formula & space group & case & observed & functional & compression modulus [GPa] \\
\hline
In4NPAs2 & Pm & - & - & PET-OMAD-S (machine-learned potential) & 66 \\
Al₂AsBi & P3m1 & with the lattice vectors of Al₂AsSb & - & DFT (r2SCAN) & 68 \\
RhTe & Fm3̄m & - & - & PET-OMAD-S (machine-learned potential) & 123 \\
Al2PAs & P-4m2 & on the lattice of Ga2PAs & - & GFN1-xTB (tight binding) & 46 \\
Pb2HfTiO6 & Fm-3m & - & - & MACE-MPA-0 (machine-learned potential) & 173 \\
Ti2NiAl5 & P2 & - & - & EAM (force field) & 69 \\
Rb2Al2SO3 & R-3m & - & - & SevenNet-0 (machine-learned potential) & 63 \\
K & Fm3̄m & - & K (bcc, Im-3m): bulk modulus = 3.1 GPa (298 K) & PET-OMAD-S (machine-learned potential) & 3 \\
Eu₃CdO₄ & Pm3̄m & - & - & MACE-MPA-0 (machine-learned potential) & 96 \\
NaHgAsS₃ & Cc & - & - & PET-MAD-S 1.6 (machine-learned potential) & 25 \\
Al₂Ru & Fm3̄m & - & - & optB86b-vdW & 131 \\
InTe & P6₃/mmc & - & InTe (I4/mcm): bulk modulus = 28.7 GPa (high-pressure diffraction) & PBE+D4+SOC & 24 \\